At the PET-OMat-S (machine-learned potential) level, thortveitite-type indium pyrosilicate (under 12 GPa pressure) shows a volume of 11.6 Å³ per atom. Experimentally, In2Si2O7 (C2/m) at ambient pressure has a volume of 11.89 Å³/atom (300 K, diffraction).
At the PBE level, zirconium monosilicide (ZrSi) (Cmmm, orthorhombic) shows a volume of 18.3 Å³ per atom. Experiment gives ZrSi (Cmcm) a volume of 17.49 Å³/atom (diffraction).
At the HSEsol level, TiSn₂S₂Se₄ (P3m1, trigonal) (+2% strain applied along the [112̄0] axis) (remark: doubtful: the step to a band edge, which was taken from another method's bands, may not hold here) shows a theoretical band gap of 0.50 eV.
According to rev-vdW-DF2, Al₂B₂N₃Sb (Pmm2, orthorhombic) has a formation energy of -0.02 eV per atom.
According to PBE+D3(BJ), Mo₃ReSe₈ (Pmm2, orthorhombic) has a density of states within about 0.4 eV of the Fermi level of 0.230 states/eV per atom.
At the PET-OMAD-S (machine-learned potential) level, Ag₃Bi (Pm3̄m, cubic) shows a bulk modulus of 82 GPa.
According to r2SCAN+rVV10, CdI2-type hafnium(IV) selenide (biaxially strained by +1.5% in the (0001) plane) (remark: without LO-TO splitting) has a highest zone-center phonon frequency of 214 cm⁻¹.
According to PET-OMAD-S (machine-learned potential), ordered Cd₀.₅Zn₀.₅Se (P4̄m2, tetragonal) has a formation energy of -0.61 eV per atom.
At the PBE level, Ga5AlAs6 (R3) (remark: without LO-TO splitting) shows a highest zone-center phonon frequency of 335 cm⁻¹.
According to PET-OMAD-S (machine-learned potential), PdAg₃Sn₄ (P2/m, monoclinic) has a bulk modulus of 75 GPa.
At the r²SCAN level, ordered Ba₀.₅Ca₀.₅H₂ (Pmn2₁, orthorhombic) shows a hole mass (harmonic mean over directions) of 1.352 m_e.
According to revPBE, EuGe2-type calcium disilicide has a density of states within about 0.2 eV of the Fermi level of 0.174 states/eV per atom, a mean Fermi velocity of 6.230 10⁵ m/s and an energy relative to the R-3m structure of 20.77 meV/atom.
At the PBE level, CsCl-type TiRu (remark: without LO-TO splitting) shows a highest zone-center phonon frequency of 220 cm⁻¹.
At the PBE level, FeSi-type AuBe shows a formation energy of -0.12 eV per atom.
According to PBE+D3(BJ), cubic SbRb₃ (Fm3̄m, cubic) has a formation energy of -0.38 eV per atom.
According to PBE, ScCuTe2 (P3m1) has a theoretical smallest direct gap of 0.737 eV.
At the PET-MAD-S 1.6 (machine-learned potential) level, Rb2AuGaBr6 (Fm-3m) shows a formation energy of -1.26 eV per atom.
At the PET-OMat-S (machine-learned potential) level, ordered Cd₀.₂₅Zn₀.₇₅S (P3m1, trigonal) (remark: without LO-TO splitting) shows a highest zone-center phonon frequency of 329 cm⁻¹.
According to PBE, LiBe₂SnGe (P4/nmm, tetragonal) has a volume of 16.5 Å³ per atom.
At the GLLB-SC level, K₂CaC₂O₆ (R3̄m, rhombohedral) shows a mean electron effective mass of 1.66 electron masses.
According to MACE-MPA-0 (machine-learned potential), Rb₃Au₃Sb₂ (R3̄m, rhombohedral) has a formation energy of -0.47 eV per atom.
According to r²SCAN, Mg5ZnO6 (Cmmm) has a mean electron effective mass of 0.35 electron masses.
At the PBEsol+SOC level, alpha-moly disilicide (I4/mmm, tetragonal) (biaxially strained by +0.75% in the (110) plane) shows a theoretical band gap of 0.00 eV.
At the PBEsol level, AgCrZrTe₄ (P2/m, monoclinic) (remark: doubtful: it includes the strain energy of another functional's geometry) shows a formation energy of -0.35 eV per atom.
According to PBEsol, W₃Hf₅Si₆Ge₂ (Pmm2, orthorhombic) (+2.4% uniaxial deformation along [010], cell otherwise fixed) has a mean distance to the nearest neighbour of 2.669 Å, a shortest distance from Ge to its first shell of neighbours of 2.629 Å and a longest distance from Ge to its first shell of neighbours of 3.209 Å.
According to PET-OMat-S (machine-learned potential), Au₃In₄Sn₂ (P3̄m1, trigonal) has a formation energy of -0.22 eV per atom.
At the HSE06@PBE level, CdZrO₂Br₂ (P4mm, tetragonal) shows a theoretical smallest direct gap of 3.026 eV.
At the r²SCAN level, Sr₂NbSnO₆ (P4/mmm, tetragonal) shows a volume of 13.4 Å³ per atom.
At the PBE+D3(BJ) level, ordered HfS₀.₂₅Se₁.₇₅ (Cm, monoclinic) shows a formation energy of -1.38 eV per atom.
According to WC, strontium hafnium oxide (SrHfO₃) (P4/mbm, tetragonal) has a volume of 13.6 Å³ per atom.
At the PBE level, bismuth monotelluride (BiTe) (Fm3̄m, cubic) (remark: doubtful) shows a density of states within about 0.2 eV of the Fermi level of 0.820 states/eV per atom and a mean Fermi velocity of 11.63 10⁵ m/s.
According to PBE, ordered Ta₀.₅Nb₀.₅P (P1, triclinic) (ordered variant in Cm) (remark: doubtful: it includes the strain energy of another functional's geometry) has an energy relative to the Pc order of -0.105 meV/atom.